First-principles data

| formula | symmetry | case | theory | remark | result | lab value |
|---|---|---|---|---|---|---|
| NaLaTi2O6 | P4/mmm | at 7.5 GPa | DFT-LDA | - | theoretical smallest valence-to-conduction band gap at the same k-point 2.125 eV | - |
| C7H4BrNS | P21 | - | GW (G₀W₀@PBEsol) | - | theoretical smallest valence-to-conduction band gap at the same k-point 4.574 eV | - |
| LuF3 | P63/m | on the lattice of NpF3 | HSE | - | theoretical smallest valence-to-conduction band gap at the same k-point 9.135 eV | - |
| BI3 | P63/m | - | N12-SX | - | theoretical smallest valence-to-conduction band gap at the same k-point 4.015 eV | - |
| Cu2MoSe4 | I-42m | - | TASK | - | theoretical smallest valence-to-conduction band gap at the same k-point 1.433 eV | - |
| titanite-type CaGe2O5 | C2/c | -1.2% biaxial strain in the (100) plane | HSE | - | theoretical smallest valence-to-conduction band gap at the same k-point 4.867 eV | - |
| C2H6ISb | Pbca | - | DD-PBE0+SOC | - | theoretical smallest valence-to-conduction band gap at the same k-point 4.171 eV | - |
| Ba2UP2O10 | C2/m | +2.25% biaxial strain in the (100) plane | HSE | - | theoretical smallest valence-to-conduction band gap at the same k-point 4.336 eV; energy relative to the unstrained structure 3.789 meV/atom; half-trace of the in-plane stress tensor (compression negative) 1.617 GPa | - |
| Pb6S2SeTe3 | C2/m | - | HSE | - | theoretical smallest valence-to-conduction band gap at the same k-point 1.062 eV; median energy of optical excitations 2.784 eV | - |
| MgCdSe2 | R3m | - | B3PW91 | - | theoretical smallest valence-to-conduction band gap at the same k-point 2.531 eV | - |
| SnPtSe4 | C2/m | - | HSE | - | theoretical smallest valence-to-conduction band gap at the same k-point 1.623 eV | - |
| SrCaS4 | P4/nbm | - | evGW0@PBEsol | - | theoretical smallest valence-to-conduction band gap at the same k-point 2.925 eV; median energy of optical excitations 7.708 eV | - |
| C7H5BrO2 | P21 | - | DD-r2SCANH | - | theoretical smallest valence-to-conduction band gap at the same k-point 4.304 eV | - |
| Rb2InBiBr6 | R3 | - | PBE0 | - | theoretical smallest valence-to-conduction band gap at the same k-point 2.925 eV | - |
| Li2Ba7Cd2P12O40 | P-1 | - | DFT-LDA | - | theoretical smallest valence-to-conduction band gap at the same k-point 3.870 eV | - |
| CaPb2Br6 | R-3m | - | r2SCAN0 | - | theoretical smallest valence-to-conduction band gap at the same k-point 4.457 eV | - |
| CaSn2Zn3O6 | P4mm | - | HSE06+D3(BJ) | doubtful | theoretical smallest valence-to-conduction band gap at the same k-point 1.864 eV | - |
| CaIrO3-type MgGeO3 | - | at 2 GPa | HSE | - | theoretical smallest valence-to-conduction band gap at the same k-point 4.946 eV | MgGeO3 (Pbca) at ambient pressure: optical gap 5.68 eV (polycrystal, 295 K, diffuse reflectance) |
| SrCu2GeTe4 | I-42m | - | r²SCAN | doubtful: it relaxed to a cell whose proportions differ from the given one's by over 8% | theoretical smallest valence-to-conduction band gap at the same k-point 0.353 eV | - |
| LaVS4 | I41/a | - | HSE | - | theoretical smallest valence-to-conduction band gap at the same k-point 1.640 eV | - |
| LiTiRhPb | F-43m | - | HSE | - | theoretical smallest valence-to-conduction band gap at the same k-point 2.000 eV; arithmetic mean of the Voigt and Reuss shear moduli 50.66 GPa; E_VRH 135.0 GPa; c11 180.0 GPa; c12 111.1 GPa; c44 65.60 GPa | - |
| Sr2B2O5 | Immm | - | r2SCANh | - | theoretical smallest valence-to-conduction band gap at the same k-point 4.511 eV | - |
| 2H-MoTe2 | - | +4.5% shear strain between [11-20] and [0001] | DFT-LDA | - | theoretical smallest valence-to-conduction band gap at the same k-point 0.986 eV | unstrained MoTe2 (P63/mmc): smallest direct gap 1.03 eV (room-temperature photoluminescence) |
| C8H6Se2 | P21/c | at 3 GPa | B1WC | - | theoretical smallest valence-to-conduction band gap at the same k-point 3.367 eV | - |